Calculated properties

Within MS2, pyrite-type PtAs$_2$ is found to have an elastic modulus C$_{33}$ of 339 GPa, an elastic modulus C$_{44}$ of 81.4 GPa and an elastic modulus C$_{66}$ of 81.4 GPa. bcc Ta was studied in vdW-DF-cx, where its G$_{iso}$ equals 66.9 GPa, its tensile modulus (isotropic) equals 181 GPa, its isotropic Poisson's ratio equals 0.355, its elastic modulus C$_{11}$ equals 284 GPa, its elastic modulus C$_{12}$ equals 172 GPa and its elastic modulus C$_{13}$ equals 172 GPa. In experiments on it, the shear modulus is 69 GPa (bcc (A2)), the Young's modulus is 185 GPa (annealed), the Poisson's ratio is 0.342 (bcc, 298 K), the C11 is 267 GPa (bcc) and the C12 is 154.5 GPa (bcc, 298 K). Cs$_2$SnI$_6$ (Fm$\bar{3}$m) was studied in r²SCAN, where its highest vibrational frequency at Γ including longitudinal-transverse optical splitting equals 173 cm^-1. Within BLYP, Mo2BC (Cmcm) is found to have a longitudinal velocity of sound of 7.73 km/s, a transverse sound velocity of 4.37 km/s and a θ$_D$ of 653 K. Experiment gives it a Debye temperature of 529 K (orthorhombic, polycrystal, calorimetric, computed per mole of Mo atoms, not per all atoms). Within r2SCAN+rVV10, corrected for spin-orbit coupling, zinc-blende HgSe is found to have a formation enthalpy of -0.2 eV per atom. When it is measured, the formation enthalpy is -43.3 kJ/mol, or -0.224 eV/atom. CsBa2SnS4Cl (P21/c) was studied in revPBE, where its length of lattice vector a equals 10.176 Å, its length of lattice vector b equals 9.165 Å, its lattice parameter c equals 13.055 Å and its β equals 91.44 deg. Zn$_3$P$_2$S$_8$ (P$\bar{4}$n2) was studied in revPBE+D3, where its formation enthalpy equals -0.5 eV per atom. BiCuOSe (P4/nmm) was studied in r2SCANh, where its length of lattice vector a equals 3.909 Å and its lattice parameter c equals 9.008 Å. Experimentally, BiCuOSe (P4/nmm) has a = 3.927, c = 8.929 Å (ZrCuSiAs type). paramelaconite (Cu$_4$O$_3$) was studied in GGA-PBEsol (remark: in its own antiferromagnetic order), where its magnetic moment equals 0.0 μ_B/atom. Within r2SCAN0, FeB-type HfSi is found to have a length of lattice vector a of 6.860 Å, a length of lattice vector b of 3.762 Å and a lattice parameter c of 5.217 Å. In the lab, it shows a = 6.889, b = 3.772, c = 5.223 Å (diffraction, on the paper's own axes). Within RPBE, Cu$_2$O(SO$_4$) (C2/m) is found to have a length of lattice vector a of 9.753 Å, a length of lattice vector b of 6.557 Å, a lattice parameter c of 8.222 Å and a β of 125.52 deg. When it is measured, a = 9.37, b = 6.319, c = 7.639 Å (on the paper's own axes). Within r2SCAN+D3, EuTiO3 (Pm-3m) (remark: in its own antiferromagnetic order) is found to have a magnetic moment of 0.0 μ_B/atom. In experiments on EuTiO3 (I4/mcm), the saturation moment per atom is 1.386 μB (powder, in a saturating field, 1.3 K, saturation magnetisation above 1.4 T). Within LDA, SrO$_2$ (I4/mmm) is found to have a calculated band-gap energy of 2.5 eV. Within SCAN, C14 TiCr$_2$ is found to have a μ$_{spin}$(Ti) of 0.00 Bohr magnetons and a μ$_{spin}$(Cr) of 0.00 Bohr magnetons. Within B3LYP, Ca$_2$CuO$_3$ (Immm) (remark: in its own antiferromagnetic order) is found to have a magnetic moment of 0.0 μ_B/atom. Within HSE06+D3, TmNi2B2C (No. 139) is found to have an average volume per atom of 10 Å³/atom.